Calculated properties

h-zirconium ruthenium phosphide (No. 189) by PBE => theoretical bandgap energy 0.00 eV; vs observed: band gap 0 eV (a metal, no gap)
CuAu-ordered GaInP₂ by GFN1-xTB (tight binding) => G_Hill 32.26 GPa, Hill-averaged Young's modulus 84.23 GPa, elastic constant C11 120.7 GPa, elastic constant C12 38.39 GPa, elastic constant C13 57.21 GPa, elastic constant C33 102.8 GPa
C₂TaTi (No. 123) by SevenNet-l3i5 (machine-learned potential) => E_form -0.83 eV per atom
Co₆NbTa (No. 187), -0.75% uniaxial strain along [11-20] by rSCAN => average DOS within approximately ±0.2 eV of the Fermi level 0.856 states/eV per atom